DFT results

Ti2C (P-3m1)
functional: PBEsol
average volume per atom: 13 Å³/atom

ordered Cd0.25Zn0.75S0.5Te0.5 (Pm)
functional: HSE06
average volume per atom: 26 Å³/atom

Sc4As3N (Pm-3m)
functional: PET-OMAD-S (machine-learned potential)
average volume per atom: 18 Å³/atom

Sn3Si2 (R3m)
functional: optPBE-vdW
formation enthalpy: 0.1 eV per atom

Rb5NaO2Te (P4/mmm)
functional: SevenNet-l3i5 (machine-learned potential)
minimum optical phonon frequency ω_min at the Γ point (imaginary modes negative): 40.15 cm-1

InFe (Pm-3m)
functional: LDA
average volume per atom: 15 Å³/atom

YNi3Al2 (Cmmm), on the lattice of YNi3Ga2
functional: HSE06
average DOS within approximately ±0.2 eV of the Fermi level: 0.539 states/eV per atom

Cu2TeF6 (P-31m)
functional: HSE06
calculated energy gap: 2.4 eV

Zn3V (Cmcm)
functional: HSE06
average DOS within approximately ±0.2 eV of the Fermi level: 0.244 states/eV per atom
spin polarisation in the vicinity of the Fermi level: -22.39 %
maximum local spin moment: 1.478 Bohr magnetons

Mn8N (Fm-3m)
functional: HSE06
average volume per atom: 17 Å³/atom

OsNaCsO4 (I-4), (100)-plane biaxial strain: -1%
functional: PET-OMat-S (machine-learned potential)
average volume per atom: 24 Å³/atom

GaAuY (P63/mmc)
functional: HSE06
average volume per atom: 21 Å³/atom

PbSi4C3Ge2 (Cm)
functional: r2SCAN
density: 5.425 g/cc
mean NN distance: 2.023 Å
lattice constant a: 11.32 Å
unit cell dimension b: 3.505 Å
lattice parameter c: 8.725 Å
lattice angle β of the conventional cell: 117.7 °

ordered Ti0.5Zr1.5Ga (Fmm2), using the HfZr3Ga2 cell parameters
functional: LDA
average DOS within approximately ±0.2 eV of the Fermi level: 1.163 states/eV per atom

Sn2Sb2Te3Se2 (Cm)
functional: LDA
average volume per atom: 30 Å³/atom

NaKF2 (R-3m)
functional: PBEsol+D3(BJ)
average volume per atom: 15 Å³/atom

SnGeSiO6 (P312)
functional: SevenNet-l3i5 (machine-learned potential)
average volume per atom: 10 Å³/atom

ordered In0.5Ga0.5As (P3m1)
functional: r2SCAN
remark: doubtful: the gap is so narrow that the bands may be crossed or inverted
calculated energy gap: 0.0 eV
lab value: In0.5Ga0.5As (alloy, F-43m): band gap = 0.81 eV

InMgRh2 (P4/mmm)
functional: r2SCAN+SOC
average volume per atom: 16 Å³/atom

B7P2As3Sb2 (R3m)
functional: HSE06
formation enthalpy: 0.0 eV per atom

MnLa2O4 (I4/mmm)
functional: HSE12
remark: doubtful: the run may have ended in a false, metastable or unconverged electronic or spin state
calculated energy gap: 2.9 eV

SrAgF4 (I4/mcm)
functional: r2SCAN
formation enthalpy: -2.7 eV per atom

AgCo2Ru (P3m1)
functional: PET-OMat-S (machine-learned potential)
remark: without LO-TO splitting
highest optical phonon frequency at Γ: 276 cm-1

Nb6TiZr2 (Fmmm)
functional: AM05
average DOS within approximately ±0.4 eV of the Fermi level: 1.455 states/eV per atom

ordered Cd0.4Zn0.6S0.4Se0.6 (R3m), +2% equibiaxial strain in (11-20), other strain components zero
functional: HSE06
calculated energy gap: 1.6 eV

Co2YB2 (Fddd)
functional: r2SCAN
average volume per atom: 12 Å³/atom
lab value: Co2YB2 (I4/mmm): volume = 11.84 Å³/atom (diffraction)

ZnHgTi2O6 (R3), -1.2% uniaxial strain along [0001]
functional: HSE06
calculated energy gap: 4.0 eV

CdLiCs2F6 (I4/mmm)
functional: PBEsol
remark: without LO-TO splitting
highest optical phonon frequency at Γ: 338 cm-1

Sr5EuMg2Ag4 (I4/mmm)
functional: HSE06
total magnetic moment per atom: 0.6 Bohr magnetons per atom

PtRuMoW (Ama2), using the NbMoRuPt cell parameters
functional: r2SCAN
mean NN distance: 2.554 Å
average W-site bond length (14 nearest neighbors): 2.900 Å

magnesium germanium diphosphide (MgGeP2) (I-42d)
functional: LDA
formation enthalpy: -0.3 eV per atom

wurtzite gallium monophosphide (P63mc), (11-20)-plane biaxial strain: +1%
functional: MS-B86bl
elastic strain energy: 2.932 meV atom⁻¹
average in-plane stress (σ_xx + σ_yy)/2 (tensile > 0): 2.151 GPa